Q: What does DFT (PBEsol) give for C5Si in P3m1 (-0.75% biaxial strain in the (0001) plane) (remark: without LO-TO splitting)?
A: The top zone-centre optical mode is 1235 1/cm.

Q: What does DFT (r2SCAN) give for AlCu2GaO4 in No. 164 (remark: without LO-TO splitting)?
A: The top zone-centre optical mode is 795 1/cm.

Q: What does optB88-vdW give for rock-salt AgF in Fm-3m (remark: doubtful; without LO-TO splitting)?
A: The top zone-centre optical mode is 180 1/cm.
Experimentally, it has a zone-centre TO phonon of 176 cm⁻¹ (low temperature).

Q: What does vdW-DF2 give for fluorite-type CoSi2 in No. 225 (ε_biax = +1.6% in the (001) plane, all other strains zero) (remark: without LO-TO splitting)?
A: The top zone-centre optical mode is 270 1/cm.

Q: What does PET-MAD-S 1.6 (machine-learned potential) give for In3Ga5Sb8 in P3m1 (remark: without LO-TO splitting)?
A: The top zone-centre optical mode is 218 1/cm.

Task: estimate the SevenNet-0 (machine-learned potential) result for Ir2Si2Th in No. 129 ((001)-plane biaxial strain: +3%) (remark: without LO-TO splitting).
Answer: top zone-centre optical mode 369 1/cm

Q: What does GFN1-xTB (tight binding) give for Ga3AlAs4 in P-4m2 (+1% biaxial strain in the (001) plane) (remark: without LO-TO splitting)?
A: The top zone-centre optical mode is 329 1/cm.

Task: estimate the DFT (PBEsol) result for CaF2-type Al2Pt ((001)-plane biaxial strain: +2%) (remark: without LO-TO splitting).
Answer: top zone-centre optical mode 315 1/cm

Task: estimate the PET-OMat-S (machine-learned potential) result for SiGe in P63/mmc (+1.2% uniaxial strain along [11-20]) (remark: without LO-TO splitting).
Answer: top zone-centre optical mode 459 1/cm
Experiment gives Si0.5Ge0.5 (diamond-type random alloy, Fd-3m) a highest zone-centre phonon of 490 cm⁻¹ (film, 300 K, Raman scattering).

Q: What does EAM (force field) give for NiW in No. 166 (remark: without LO-TO splitting)?
A: The top zone-centre optical mode is 243 1/cm.

Q: What does DFT (PBEsol) give for Li2O4Te in No. 63 (remark: without LO-TO splitting)?
A: The top zone-centre optical mode is 789 1/cm.

Task: estimate the PBE+D3(BJ) result for 1T-NbSe2 (remark: without LO-TO splitting).
Answer: top zone-centre optical mode 310 1/cm

Q: What does vdW-DF-C09 give for Cu2GaO4Sc in No. 164 (remark: without LO-TO splitting)?
A: The top zone-centre optical mode is 742 1/cm.

Task: estimate the PET-OMAD-S (machine-learned potential) result for N2TaV in No. 187 (remark: without LO-TO splitting).
Answer: top zone-centre optical mode 637 1/cm

Q: What does PET-OMat-S (machine-learned potential) give for ordered InSe0.75S0.25 in No. 221 (under uniaxial strain of +1.5% in the [111] direction) (remark: without LO-TO splitting)?
A: The top zone-centre optical mode is 130 1/cm.

Q: What does DFT (PBEsol) give for Al3Rh in No. 221 (under uniaxial strain of +2% in the [111] direction) (remark: without LO-TO splitting)?
A: The top zone-centre optical mode is 378 1/cm.